DFT results

compound; space group; system; functional; remark; result; measured
NiZrF6; Fm-3m; -; PBE+U; -; V/N 16.4 Å³/atom; -
As2SeS2; -; sheet, +1% biaxial strain in its plane; DFT-HSE06; -; ionization potential (IP) 6.40 eV; -
eskolaite (chromic oxide); -; +1% biaxial strain in the (11-20) plane; DFT-PBEsol; -; V/N 9.4 Å³/atom; unstrained Cr2O3 (R-3c): volume = 9.64 Å³/atom (diffraction)
NaBiTiSnO6; R3, no. 146; -; DFT-PBEsol; -; V/N 12.2 Å³/atom; -
Be3CdO4; I-42m; -; HSE06@PBE; -; calculated band gap Eg 4.60 eV; -
NaBiNH; R3m, no. 160; -; vdW-DF; -; average electron effective mass 0.62 m0; -
AgSbTi2O6; R3; -; DFT-r2SCAN; -; calculated smallest direct gap 2.861 eV; -
Rb2PbO3; Cmcm; -; DFT-PBEsol; doubtful; hole effective mass (harmonic mean over directions) 2.263 m0; -
β-GaSe; P63/mmc; at 1.5 GPa; PBE+D3(BJ); -; softest optical mode frequency at q = 0 (negative if unstable) 26.34 1/cm; -
WTaSe2Te2; P-6m2; -; DFT (LDA); -; density of states within about 0.2 eV of the Fermi energy 0.548 states/eV per atom; -
In3PSb2; I-4m2, no. 119; -; PET-MAD-S 1.6 (machine-learned potential); -; softest optical mode frequency at q = 0 (negative if unstable) 42.92 1/cm; -
layered hexagonal aluminium nitride; -; +2.4% uniaxial strain along [0001]; DFT-PBEsol; -; "relative permittivity εr (electronic contribution, averaged over directions) 4.711; isotropically averaged refractive index n(λ → ∞) 2.170; linear birefringence (e-ray index minus o-ray index) 0.146"; unstrained AlN (P63mc): electronic permittivity = 4.6, refractive index = 2.2
Cu2PI; P-6m2, no. 187; at 1.5 GPa; PBE+D3(BJ); -; change in cell volume -3.330 %; -
wurtzite cadmium(II) telluride; P63mc, no. 186; -; Stillinger-Weber (force field); -; V/N 34.4 Å³/atom; CdTe (F-43m): volume = 34.01 Å³/atom (diffraction)
alpha-quartz silicon dioxide; P3221, no. 154; -; DFT (LDA); -; relative energy (rutile phase = 0) -4.12 meV/atom; -
stishovite-type beryllium difluoride; -; -; DFT-PBEsol; doubtful: it includes the strain energy of another functional's geometry; total energy with respect to the P3121 structure 247.4 meV/atom; -